Experimentally, LiH (Fm-3m) has an electronic permittivity of 3.6 (NaCl type, infrared reflectivity oscillator fit). Calculations on LiH (space group Fm-3m) with PBE yield a mean high-frequency relative permittivity of 4.388.
Calculations on Li2CdZnP2 (space group R3m) (-1% biaxial strain in the (0001) plane) with PBEsol (remark: doubtful) yield a mean high-frequency relative permittivity of 10.49 and a long-wavelength index of refraction (isotropic average) of 3.239.
With PBE+D3(BJ), we obtain for ZrSSe (space group P-3m1) (remark: doubtful) a mean high-frequency relative permittivity of 12.79.
In experiments on unstrained GeO2 (P42/mnm), the electronic permittivity is 4.4 (along c). In experiments on unstrained GeO2 (crystalline, 6-coordinated Ge, P42/mnm), the refractive index is 2.016 (at 589 nm, mean over crystal directions if anisotropic). With PBEsol, we obtain for germanium dioxide (GeO$_2$) (space group P4$_2$/mnm, No. 136) (using the TiO$_2$ cell parameters) (remark: doubtful) a mean high-frequency relative permittivity of 5.091 and a long-wavelength index of refraction (isotropic average) of 2.256.
With PBEsol, we obtain for GaAl2Sb3 (space group Imm2) (+1.5% uniaxial strain along [010]) (remark: doubtful) a mean high-frequency relative permittivity of 14.18 and a long-wavelength index of refraction (isotropic average) of 3.765.
Measurements on InP (F-43m) find an electronic permittivity of 9.61 and a refractive index of 3.45 (at the band-gap energy). Calculations on zinc-blende InP (space group F-43m) with PBEsol (remark: doubtful) yield a mean high-frequency relative permittivity of 12.41 and a long-wavelength index of refraction (isotropic average) of 3.523.
Calculations on BaCdPF (space group P4/nmm, No. 129) (+4.5% (001) biaxial strain, out-of-plane dimension fixed) with LDA (remark: doubtful) yield a mean high-frequency relative permittivity of 8.066 and a long-wavelength index of refraction (isotropic average) of 2.840.
With PBEsol, we obtain for ordered AlP$_{0.75}$As$_{0.25}$ (space group Amm2, No. 38) (ε_[010] = +2.4%, uniaxial) (remark: doubtful) a mean high-frequency relative permittivity of 8.637 and a long-wavelength index of refraction (isotropic average) of 2.939.
Calculations on NaMgP (space group P6$_3$mc, No. 186) ((0001)-plane biaxial strain: +2.25%) with LDA (remark: doubtful) yield a mean high-frequency relative permittivity of 7.649 and a long-wavelength index of refraction (isotropic average) of 2.766.
Calculations on Ga3AlP2As2 (space group Cm) (+0.75% uniaxial strain along [001]) with PBE (remark: doubtful) yield a mean high-frequency relative permittivity of 11.38 and a long-wavelength index of refraction (isotropic average) of 3.373.
Calculations on B$_3$NP$_2$ (space group Imm2, No. 44) ((100)-plane biaxial strain: +1%) with PBEsol (remark: doubtful) yield a mean high-frequency relative permittivity of 8.666 and a long-wavelength index of refraction (isotropic average) of 2.944.
In the lab, unstrained AlSb (F-43m) shows an electronic permittivity of 10.24 and a refractive index of 3.2 (optical region). With PBEsol, we obtain for aluminum antimonide (AlSb) (+2.4% (111) biaxial strain, out-of-plane dimension fixed) (remark: doubtful) a mean high-frequency relative permittivity of 12.70 and a long-wavelength index of refraction (isotropic average) of 3.564.